How well do first-principles methods describe EuNi5 (P6/mmm)?

### Density
| source | value | notes |
|---|---|---|
| DFT-PBEsol | 9.246 g/cm³ | calculated |
| DFT-PBE | 8.76 g/cm³ | calculated |
| DFT-r2SCAN | 9.02 g/cm³ | calculated |
| measured | 8.96 g/cm³ | CaCu5 type, X-ray density from lattice constants |

### Lattice constant a
| source | value | notes |
|---|---|---|
| DFT-PBEsol | 4.874 Å | calculated |
| measured | 4.911 Å | CaCu5 type |
| measured | 4.905 Å | diffraction |

### Volume
| source | value | notes |
|---|---|---|
| DFT-PBEsol | 13.33 Å³/atom | calculated |
| PET-OMat-S (machine-learned potential) | 13.97 Å³/atom | calculated |
| DFT-PBE | 14.07 Å³/atom | calculated |
| DFT-r2SCAN | 13.67 Å³/atom | calculated |
| measured | 13.73 Å³/atom | diffraction |
| measured | 13.71 Å³/atom | diffraction |

### Lattice constant c
| source | value | notes |
|---|---|---|
| DFT-PBEsol | 3.889 Å | calculated |
| measured | 3.965 Å | experimental value quoted from Buschow |
| measured | 3.931 Å | diffraction |